Computed values

In the lab, Cr2S3 (β, R-3) shows an ordered moment of 1.82 μB (for Cr, 4.2 K, Cr III site). orthorhombic Cr₂S₃ (Pnma) was studied in r2SCAN+rVV10, where its largest atomic moment equals 2.74 μB, its magnetisation equals 0.00 T and its lead of parallel spins over the best other order equals -11.6 meV per magnetic atom.

Within r2SCAN, Ti3Sb (Pm-3n) is found to have a largest atomic moment of 0.59 μB, a magnetisation of 0.42 T, a size of the spin polarisation at Fermi level of 3 % and a lead of parallel spins over the best other order of 14 meV per magnetic atom.

As measured, BiMnO3 (monoclinic perovskite, C2) has an ordered moment of 3.2 μB (for Mn, 20 K, neutron powder diffraction). As measured, BiMnO3 (phase not stated) has a saturation moment per atom of 0.72 μB (polycrystal, bulk). tetragonal BiMnO₃ (P4mm) was studied in r2SCAN+rVV10, where its largest atomic moment equals 3.31 μB, its magnetisation equals 0.77 T, its size of the spin polarisation at Fermi level equals 87 % and its lead of parallel spins over the best other order equals 94 meV per magnetic atom.

tetragonal Ti₈Co₁₆Ga₇C₂ (I4/mmm) was studied in r2SCAN (remark: the magnetic order is undecided), where its largest atomic moment equals 0.99 μB, its magnetisation equals 0.33 T, its size of the spin polarisation at Fermi level equals 98 % and its lead of parallel spins over the best other order equals 3 meV per magnetic atom.

monoclinic Sm₂MnMoO₆ (P2₁/c) was studied in r2SCAN+U (remark: 4f moments left out; the magnetic order is undecided), where its largest atomic moment equals 4.16 μB, its magnetisation equals 0.00 T and its lead of parallel spins over the best other order equals -18 meV per magnetic atom.

Within r2SCAN, monoclinic MnPdAs (P2₁/m) is found to have a largest atomic moment of 3.66 μB, a magnetisation of 0.00 T, a size of the spin polarisation at Fermi level of 0.0 % and a lead of parallel spins over the best other order of -94 meV per magnetic atom.

tetragonal Na₃Mn₂NiP₃ (P4/nmm) was studied in r2SCAN, where its largest atomic moment equals 3.72 μB, its magnetisation equals 0.00 T, its size of the spin polarisation at Fermi level equals 0.0 % and its lead of parallel spins over the best other order equals -543 meV per magnetic atom.

orthorhombic Cs₂Co₂O₅ (Cccm) was studied in r2SCAN, where its largest atomic moment equals 2.64 μB, its magnetisation equals 0.00 T and its lead of parallel spins over the best other order equals -526 meV per magnetic atom.

When UCu2P2 (P-3m1) is measured, the ordered moment is 2 μB (for U). Within r2SCAN, trigonal UCu₂P₂ (P3̄m1) is found to have a largest atomic moment of 1.99 μB, a magnetisation of 0.00 T, a size of the spin polarisation at Fermi level of 0.0 % and a lead of parallel spins over the best other order of -14 meV per magnetic atom.

Experiment gives Mn2V2O7 (alpha, triclinic, P-1) an ordered moment of 5.19 μB (single crystal, for Mn, 4 K, single-crystal neutron diffraction refinement). beta-Mn₂V₂O₇ was studied in PBE, where its largest atomic moment equals 3.81 μB, its magnetisation equals 0.00 T and its lead of parallel spins over the best other order equals -19 meV per magnetic atom.

cubic TiRuRhGe (F4̄3m) was studied in r2SCAN (remark: the magnetic order is undecided), where its largest atomic moment equals 0.46 μB, its magnetisation equals 0.21 T, its size of the spin polarisation at Fermi level equals 98 % and its lead of parallel spins over the best other order equals 5 meV per magnetic atom.

tetragonal CaMnGa₂Si (P4/nmm) was studied in r2SCAN, where its largest atomic moment equals 3.60 μB, its magnetisation equals 0.00 T, its size of the spin polarisation at Fermi level equals 0.0 % and its lead of parallel spins over the best other order equals -175.7 meV per magnetic atom.

tetragonal KCuMnS₂ (I4̄m2) was studied in PBE, where its largest atomic moment equals 3.67 μB, its magnetisation equals 0.00 T and its lead of parallel spins over the best other order equals -260 meV per magnetic atom.

Cr3Mn4C3 (P63mc) was studied in PBE, where its largest atomic moment equals 0.96 μB, its magnetisation equals 0.00 T, its size of the spin polarisation at Fermi level equals 0.0 % and its lead of parallel spins over the best other order equals -4 meV per magnetic atom.

Within r2SCAN, GaCrIrO6 (P42nm) is found to have a largest atomic moment of 1.92 μB and a magnetisation of 0.00 T.

Within r2SCAN, monoclinic MgMn₂As₂ (Cm) is found to have a largest atomic moment of 4.29 μB, a magnetisation of 0.00 T and a lead of parallel spins over the best other order of -193 meV per magnetic atom.